Simulation summary

Task: estimate the MS1 result for thortveitite (scandium disilicate) [C2/m, No. 12] (-1.2% (001) biaxial strain).
Answer: cell volume per atom 11.6 Å^3/atom
Measurements on unstrained Sc2Si2O7 (C2/m) find a volume of 11.47 Å³/atom (diffraction).